Computed values

YPd4P2 (space group #136), neutral palladium vacancy defect, 28-atom cell by MS0 -> electronic density of states near the Fermi level (within about 0.4 eV) 0.557 states/eV per atom
NbMo3N4 (space group #156), carbon atom occupying a nitrogen lattice site (site 4 of 8), 12.5% C by HISS -> electronic density of states near the Fermi level (within about 0.4 eV) 0.280 states/eV per atom
In2SeS (space group #186), gallium atom occupying an indium lattice site (site 1 of 4), 1 in 24 by HSE06+D3(BJ) -> energy of substitution -0.13 eV
CsFeMo2O8 (space group #147) by PBEsol+DMFT (remark: not the ground state) -> largest persistent d-electron local moment in the paramagnet 4.646 μB, largest unscreened (instantaneous) d-shell local moment 4.681 μB
Nb3CrAl2C2 (space group #156) by HSE06 -> electronic density of states near the Fermi level (within about 0.4 eV) 0.306 states/eV per atom
ScHfZn2 (space group #123), neutral scandium vacancy defect, 32-atom cell, from the pure elements by PET-OMat-S (machine-learned potential) -> ΔE_f 2.18 eV
La3Fe2N3P2 (space group #139) by PBEsol -> minimum optical phonon frequency ω_min at the Γ point (imaginary modes negative) 89.77 1/cm
Y3MnAl3Ge2 (space group #189) by MACE-MPA-0 (machine-learned potential) -> formation energy from the elements -0.64 eV/atom
Ru2Co5 (space group #166), (0001) slab, 14.2 Å film by r2SCAN -> mean NN distance 2.508 angstrom, film thickness (nucleus to nucleus) 12.12 angstrom, shortest interatomic distance 2.484 angstrom
ZrSHCl (space group #160), nanosheet, 1 layer by GLLB-SC -> hole conductivity effective mass (directional harmonic mean) 0.628 m0
InAuNiSn (space group #12), (010) slab, 4.1 Å film by HSE06 -> work function Φ 4.34 eV
CdCoOS, (100)-oriented slab, about 11 Å thick (on the ordered crystal's own axes), with Pb for the outermost Cd by PBEsol (remark: doubtful: the cells may differ in a second way, such as a distortion that only some of them made, so their differences needn't come from the stated change) -> electronic density of states near the Fermi level (within about 0.2 eV) 0.559 states/eV per atom, spin polarization near E_F -76.11 %, largest on-site spin moment 2.153 μB
Fe2Co2Pd (space group #139) by EAM (force field) -> incompressibility 182 GPa
CoSbP (space group P21/c) by PET-OMat-S+D3(BJ) (machine-learned potential) -> incompressibility 139 GPa
MoIr (space group P4/mmm), (101) surface, 8.9 Å film by PBEsol -> electronic density of states near the Fermi level (within about 0.2 eV) 0.855 states/eV per atom
beta-NaS (space group #194) by HSE06 -> computed band gap 2.45 eV
Ca4IrCu (space group #15), (001) slab, 5.3 Å film by r²SCAN+D3(BJ)-ATM+SOC (remark: doubtful) -> electronic density of states near the Fermi level (within about 0.2 eV) 0.620 states/eV per atom
Y4ZnC2Bi (space group P-6m2), (11-20) surface, 5.4 Å film by r2SCAN -> surface energy γ 1.21 J/m^2
LaNiO3 (space group R-3c), (11-20) surface, 5.4 Å film by r2SCAN -> E_vac − E_VBM 5.77 eV
Ti3Se4 (space group P63/m), Br substituting for Se (4-fold site), 1 in 16 by GFN1-xTB (tight binding) -> electronic density of states near the Fermi level (within about 0.4 eV) 2.906 states/eV per atom
IrNiCu2 (space group #99) by HSE06 -> computed band gap 0.00 eV
Cu2ZrF8 (space group I422) by HISS -> computed band gap 6.43 eV
AcHO2 (space group #4) by PBEsol -> VRH shear modulus G 36.53 GPa, isotropic Young's modulus in the Voigt–Reuss–Hill (VRH) scheme 94.90 GPa, Hill-averaged Poisson ratio 0.299, polycrystalline longitudinal elastic wave velocity v_l 4.081 km s⁻¹, v_t (polycrystal) 2.185 km s⁻¹
KNa2VSe4, (100)-oriented slab, about 11 Å thick (on the ordered crystal's own axes) by HSE06 -> E_vac − E_VBM 6.11 eV
TiCo (space group #62) by PBEsol+DMFT -> largest persistent d-electron local moment in the paramagnet 0.104 μB, largest unscreened (instantaneous) d-shell local moment 1.626 μB, quasiparticle mass renormalization 1.237
Ba2SeH2 (space group #164) by BLYP -> electron effective mass m* 0.65 m0
MgZrPd2 (space group #225), (110) slab, 9.2 Å film by mBEEF (remark: doubtful) -> electronic density of states near the Fermi level (within about 0.2 eV) 0.642 states/eV per atom
BaPt (space group P63/mmc) by r2SCAN (remark: doubtful) -> unit cell dimension a 5.073 angstrom; vs lab value: a = 5.057, c = 5.42 Å (293 K, diffraction)
Ru2Cu7Al3 (space group #156) by MS1 -> electronic density of states near the Fermi level (within about 0.4 eV) 0.479 states/eV per atom
V2HfTa2C5 (space group R3m), B substituting for C (next to 3 Hf and 3 Ta), 1 in 20 by LDA (remark: doubtful: it includes the strain energy of another functional's geometry) -> energy of substitution 0.76 eV
CsMo3S3 (space group #176), titanium atom occupying a molybdenum lattice site, 1 in 12 by HSE06 (remark: doubtful: the moment doesn't fit the electron count, so bands are partly filled on this k-mesh) -> computed largest eigenvalue gap in the neighborhood of the Fermi level 0.234 eV, computed energy of the lowest unoccupied state relative to the highest occupied state 0.000 eV, total spin magnetic moment of the cell 1 μB, largest on-site spin moment 0.301 μB
ScInCrWO8 (space group #156) by r2SCAN -> median ħω of optical transitions 5.881 eV